Formula; Space group; Case; Theory; Remark; Computed band gap [eV]; measured
SrPtSb; P-6m2, no. 187; -; WC; -; 0.00; -
SnSi5Ge6; Pmm2; -1% uniaxial strain along [100]; HSE06; doubtful: the step to a band edge, which was taken from another method's bands, may not hold here; 0.77; -
VWO5; I4mm, no. 107; on the lattice of IrWO5; LDA; -; 0.00; -
lithium metaarsenate (LiAsO3); R3m, no. 160; -; GW (G0W0@PBEsol); -; 2.94; -
BaPbSn2O6; P4/mmm, no. 123; -; PBE; -; 1.51; -
MgTiO3; R-3; on the lattice of MgSnO3; PBEsol0; -; 5.72; unstrained MgTiO3 (geikielite, R-3): band gap 3.7 eV
WC-type niobium nitride; -; +1% uniaxial strain along [0001], other dimensions held; LDA; -; 0.00; unstrained NbN (phase not stated): band gap 0 eV (a metal, no gap)
Fe2CoNiB4; Pm, no. 6; -2% biaxial strain in the (001) plane; vdW-DF; -; 0.00; -
ordered Hf0.5Zr0.5N; P-6m2, no. 187; -3.6% biaxial strain in the (0001) plane; PBE; -; 0.00; -
copper dialuminide (CuAl2); I4/mmm, no. 139; -; vdW-DF-C09; -; 0.00; CuAl2 (CuAl2 type, I4/mcm): band gap 0 eV (a metal, no gap)
zirconium germanate (ZrGeO4); Cmmm, no. 65; +3% uniaxial strain along [100]; GW (G0W0@PBE); -; 2.91; -
lonsdaleite (C); P63/mmc; -; PBE0@PBE; -; 4.99; C (diamond, Fd-3m): band gap 5.6 eV (0 K)
ordered In0.5Ga0.5P0.5As0.5; Pmn21, no. 31; -; PBE0@PBE; -; 1.56; -
Mo2SeTe3; -; sheet; HSE06@PBE; -; 1.66; -
LuScO2Br2; P4mm; -3.6% biaxial strain in the (001) plane; revPBE; -; 3.68; -
tantalum dioxide (TaO2); Pa-3, no. 205; -; LDA; -; 0.00; TaO2 (P42/mnm): band gap 0.3 eV (film, spectroscopic ellipsometry)